DFT-r2SCAN run on Sc2CoSi2 in P4/mbm, (100)-oriented surface, 9.1 Å film finished: surface energy = 1.84 J/m^2
MS-PBEl run on LiSnBr3 in P21/m (remark: doubtful: it includes the strain energy of another functional's geometry) finished: ΔH_f = -1.08 eV/atom
DFT-r2SCAN run on CrFeIr2 in Pmm2, W substituting for Cr, 1 in 8 (remark: doubtful) finished: lattice parameter along the a axis = 2.782 Å, cell parameter along the b axis = 4.263 Å, c = 4.547 Å, average distance from the dopant site to its 12 nearest neighbors = 2.685 Å, per-atom volume change ΔV/V_0 = 8.152 %
DFT-HSE06 run on Ga2NP in Pmc21, (110)-oriented surface, 15.2 Å film finished: surface energy = 0.68 J/m^2
SevenNet-0 (machine-learned potential) run on SrAu3Ge in C2/m, neutral Sr vacancy, 30-atom cell, from the pure elements finished: E_f = 2.78 eV
DFT-HSE06 run on Nb6NiCu in I4/mmm, (100) surface, 11.6 Å film finished: work function Φ = 4.32 eV
DFT-r2SCAN run on Nb8InHgAl2C4 in Imm2 finished: mean nearest-neighbour (NN) distance of indium for a coordination number of 12 = 3.098 Å
DFT-PBEsol run on Hf2AgZn2 in P4/mbm, neutral Hf vacancy, 30-atom cell, from the pure elements finished: E_f = 2.91 eV
DFT-PBEsol run on FeBiO4 in I41md, (110)-oriented surface, 9.7 Å film finished: maximum atom-resolved spin moment = 2.509 Bohr magnetons
optB88-vdW run on CaYPt2 in P4/mmm, neutral Y-on-Pt antisite defect, 32-atom cell finished: electronic DOS in a window of about ±0.4 eV centered on the Fermi energy = 0.505 states/eV per atom
revPBE0 run on galena (PbS) finished: calculated widest DOS gap near the Fermi level E_F = 1.407 eV, calculated electronic gap between occupied and empty levels = 1.407 eV; vs observed: band gap = 0.41 eV (powder, diffuse reflectance)
DFT-HSE06 run on ZnInAsTe in R3m, (11-20)-oriented surface, 8.6 Å film finished: calculated band gap = 1.76 eV
DFT-r2SCAN run on Fe2C in Pbcm finished: volume per atom = 9.1 Å3/atom
MACE-MPA-0 (machine-learned potential) run on V2Ru3In in P4/mmm, neutral vanadium-on-In antisite defect, 24-atom cell, from the pure elements finished: E_f = 0.25 eV
DFT-PBEsol run on Sc2SnO2 in I4/mmm finished: lattice parameter along the a axis = 3.561 Å, c = 13.11 Å, density = 4.806 g/cm3, average nearest-neighbour interatomic distance = 2.316 Å, shortest nearest-neighbor distance = 2.047 Å
DFT-PBEsol run on YGaAl2 in P4/mmm, Sn substituting for Al, 1 in 16 finished: energy of substitution = -0.01 eV
rev-vdW-DF2 run on Ca5MgZn2 in Fmmm, neutral Zn interstitial, 32-atom cell finished: electronic DOS in a window of about ±0.4 eV centered on the Fermi energy = 0.940 states/eV per atom
DFT-r2SCAN run on ZrNb2C2, (100) film, about 10 Å thick (on the ordered crystal's own axes), with Ge for the outermost C finished: electronic DOS in a window of about ±0.2 eV centered on the Fermi energy = 0.550 states/eV per atom
DFT-r2SCAN run on Sc4Sb3Se in Cmmm, Sn substituting for Sb (site 1 of 2), 1 in 12 finished: energy of substitution = 0.95 eV
MACE-MPA-0 (machine-learned potential) run on La4Sn2O in I4/mmm finished: volume per atom = 29.7 Å3/atom
vdW-DF3-opt2 run on Pt8Ag in I4/mmm finished: electronic DOS in a window of about ±0.4 eV centered on the Fermi energy = 1.066 states/eV per atom
SevenNet-0 (machine-learned potential) run on Zr3GaO in Cmcm finished: ΔH_f = -1.26 eV/atom
DFT-PBEsol run on Pt in Fm-3m finished: electronic DOS in a window of about ±0.4 eV centered on the Fermi energy = 1.520 states/eV per atom, isotropic shear modulus μ (Hill approximation) = 66.06 GPa, E_VRH = 184.2 GPa, elastic stiffness constant C11 = 360.3 GPa, elastic stiffness constant C12 = 254.8 GPa, elastic stiffness constant C44 = 76.83 GPa; vs observed: shear modulus = 64 GPa (approximate, sample dependent), Young's modulus = 168 GPa (293 K), C11 = 346.7 GPa (fcc, 298 K), C12 = 250.7 GPa (fcc, 298 K), C44 = 77 GPa (extrapolated to 0 K)
DFT-HSE06 run on RbK2SbBr6 in R3, S substituting for Br (site 2 of 2), 1 in 18 finished: calculated widest DOS gap near the Fermi level E_F = 2.671 eV, calculated electronic gap between occupied and empty levels = 0.907 eV, total magnetic moment per cell = 1 Bohr magnetons, maximum atom-resolved spin moment = 0.172 Bohr magnetons
DFT-HSE06 run on ZnIn2S2Se2 in P1 finished: calculated widest DOS gap near the Fermi level E_F = 2.171 eV, calculated electronic gap between occupied and empty levels = 2.171 eV
DFT-r2SCAN run on Ba8Sb5Te in I-4, neutral Ba vacancy (site 1 of 2), 28-atom cell, from the pure elements finished: E_f = 4.01 eV
DFT-r2SCAN run on Ga5NPAs3 in Cm, (010)-oriented surface, 7.6 Å film finished: valence band maximum below the vacuum level = 5.40 eV
r2SCAN+rVV10 run on ReI3 in P21/m, Mn substituting for Re (7-fold site), 1 in 6 finished: lattice parameter along the a axis = 8.801 Å, cell parameter along the b axis = 11.40 Å, c = 9.234 Å, average distance from the dopant site to its 7 nearest neighbors = 2.684 Å, per-atom volume change ΔV/V_0 = -1.138 %
DFT-PBEsol run on Ta4SnC2P in P-6m2 finished: incompressibility = 212 GPa
HSE03+SOC run on ordered Zr0.8Ti0.2C in R-3m finished: electronic DOS in a window of about ±0.4 eV centered on the Fermi energy = 0.120 states/eV per atom
mBEEF run on Nb3ReSe8 in Cm, nanosheet, 1 layer (remark: doubtful: it includes the strain energy of another functional's geometry) finished: ΔH_f = -0.73 eV/atom
DFT-HSE06 run on Nb3WMn8 in P3m1, neutral Mn vacancy (site 3 of 4), 36-atom cell, from the pure elements (remark: doubtful: it includes the strain energy of another functional's geometry) finished: E_f = -0.07 eV